DFT results

DFT (r2SCAN) gives gunningite (ZnSO4·H2O) (for T = 300 K) a lattice thermal conductivity along the a axis of 3.7 W m⁻¹ K⁻¹, a κ_L along b of 3.0 W m⁻¹ K⁻¹ and a lattice thermal conductivity along [001] of 2.9 W m⁻¹ K⁻¹.

DFT (r2SCAN) gives AgO6P2 in Cmcm (for T = 300 K) a lattice thermal conductivity along the a axis of 3.4 W m⁻¹ K⁻¹, a κ_L along b of 4.1 W m⁻¹ K⁻¹ and a lattice thermal conductivity along [001] of 9.3 W m⁻¹ K⁻¹.

r²SCAN+U gives melilite-type CoK2O7V2 (for T = 300 K) a lattice thermal conductivity along the a axis of 1.5 W m⁻¹ K⁻¹, a κ_L along b of 1.5 W m⁻¹ K⁻¹ and a lattice thermal conductivity along [001] of 0.69 W m⁻¹ K⁻¹.

DFT (r2SCAN) predicts that hafnium carbodiimide (Hf(CN2)2) in Pbcn (for T = 300 K) has a lattice thermal conductivity of 2.6 W m⁻¹ K⁻¹, a lattice thermal conductivity κ_l in the absence of isotopic disorder of 2.6 W m⁻¹ K⁻¹, a lattice thermal conductivity at a grain size of 100 nm of 2.1 W m⁻¹ K⁻¹, a lattice thermal diffusivity of 1.6 mm²/s and a heat-capacity-weighted anharmonic linewidth-to-frequency ratio in percent of 2.2.

DFT (r2SCAN) gives strontium gallium tantalate (Sr2GaTaO6) in I4/m (for T = 300 K) a lattice thermal conductivity of 3.4 W m⁻¹ K⁻¹, a lattice thermal conductivity κ_l in the absence of isotopic disorder of 3.4 W m⁻¹ K⁻¹, a lattice thermal conductivity at a grain size of 100 nm of 3.3 W m⁻¹ K⁻¹, a lattice thermal diffusivity of 1.3 mm²/s and a heat-capacity-weighted anharmonic linewidth-to-frequency ratio in percent of 4.1.

r²SCAN+U predicts that quadruple perovskite CaCu3Mn4O12 in Im-3 (for T = 600 K) has a lattice thermal conductivity of 7.7 W m⁻¹ K⁻¹, a lattice thermal conductivity at a grain size of 100 nm of 5.6 W m⁻¹ K⁻¹ and a lattice thermal diffusivity of 1.9 mm²/s.

DFT (r2SCAN) gives AgRu(SO4)2 in C2/m (at 300 K) a lattice thermal conductivity along the a axis of 1.6 W m⁻¹ K⁻¹, a κ_L along b of 2.8 W m⁻¹ K⁻¹ and a lattice thermal conductivity along [001] of 0.79 W m⁻¹ K⁻¹.

r²SCAN+rVV10 predicts that palladium nitrate (Pd(NO3)2) in P21/c (for T = 300 K) has a lattice thermal conductivity along the a axis of 1.7 W m⁻¹ K⁻¹, a κ_L along b of 3.5 W m⁻¹ K⁻¹ and a lattice thermal conductivity along [001] of 4.8 W m⁻¹ K⁻¹.

DFT (r2SCAN) predicts that calcium diselenite (CaSe2O5) in Pbcn (for T = 300 K) has a lattice thermal conductivity of 1.1 W m⁻¹ K⁻¹, a lattice thermal conductivity κ_l in the absence of isotopic disorder of 1.1 W m⁻¹ K⁻¹, a lattice thermal conductivity at a grain size of 100 nm of 0.97 W m⁻¹ K⁻¹, a lattice thermal diffusivity of 0.54 mm²/s and a heat-capacity-weighted anharmonic linewidth-to-frequency ratio in percent of 3.9.

r²SCAN+rVV10 gives copper(II) hydrogen selenite (Cu(HSeO3)2) in P21/c (for T = 300 K) a lattice thermal conductivity of 2.4 W m⁻¹ K⁻¹, a lattice thermal conductivity κ_l in the absence of isotopic disorder of 2.4 W m⁻¹ K⁻¹, a lattice thermal diffusivity of 1.1 mm²/s and a heat-capacity-weighted anharmonic linewidth-to-frequency ratio in percent of 2.6.

DFT (r2SCAN) gives GeO2 in I-4m2 (at 300 K) a lattice thermal conductivity along the a axis of 6.5 W m⁻¹ K⁻¹, a κ_L along b of 6.5 W m⁻¹ K⁻¹ and a lattice thermal conductivity along [001] of 16 W m⁻¹ K⁻¹. Experimentally, GeO2 (P42/mnm) has a thermal conductivity of 52.9 W/(m K) (film, 1100 nm, along c, 300 K, time-domain thermoreflectance).

r²SCAN+rVV10 gives Se2S in P1 (at 300 K) a lattice thermal conductivity of 0.50 W m⁻¹ K⁻¹, a lattice thermal conductivity κ_l in the absence of isotopic disorder of 0.51 W m⁻¹ K⁻¹, a lattice thermal conductivity at a grain size of 100 nm of 0.46 W m⁻¹ K⁻¹, a lattice thermal diffusivity of 0.38 mm²/s, a volumetric heat capacity at constant volume of 1.31 MJ/(m³ K) and a heat-capacity-weighted anharmonic linewidth-to-frequency ratio in percent of 5.2.

DFT (r2SCAN) gives tetragonal yttrium dicarbide (for T = 600 K) (remark: metallic, and in good metals electrons carry most of the heat; by r2SCAN, their part is 51 W/(m K) at 300 K; the lattice part leaves out scattering by electrons, so may be too high) a lattice thermal conductivity along the a axis of 9.6 W m⁻¹ K⁻¹, a κ_L along b of 9.6 W m⁻¹ K⁻¹ and a lattice thermal conductivity along [001] of 26 W m⁻¹ K⁻¹.

DFT (r2SCAN) predicts that CFKO3Zn in P-6c2 (for T = 300 K) has a lattice thermal conductivity along the a axis of 1.3 W m⁻¹ K⁻¹, a κ_L along b of 1.3 W m⁻¹ K⁻¹ and a lattice thermal conductivity along [001] of 2.2 W m⁻¹ K⁻¹.

DFT (r2SCAN) gives BaB12H12 in P31c (at 600 K) a lattice thermal conductivity of 0.83 W m⁻¹ K⁻¹, a lattice thermal conductivity κ_l in the absence of isotopic disorder of 0.83 W m⁻¹ K⁻¹, a lattice thermal conductivity at a grain size of 100 nm of 0.74 W m⁻¹ K⁻¹, a lattice thermal diffusivity of 0.33 mm²/s and a heat-capacity-weighted anharmonic linewidth-to-frequency ratio in percent of 2.1.

DFT (r2SCAN) gives BeSeO3·H2O in P212121 (for T = 300 K) a lattice thermal conductivity of 2.5 W m⁻¹ K⁻¹, a lattice thermal conductivity κ_l in the absence of isotopic disorder of 2.6 W m⁻¹ K⁻¹, a lattice thermal conductivity at a grain size of 100 nm of 2.1 W m⁻¹ K⁻¹, a lattice thermal diffusivity of 1.1 mm²/s and a heat-capacity-weighted anharmonic linewidth-to-frequency ratio in percent of 2.4.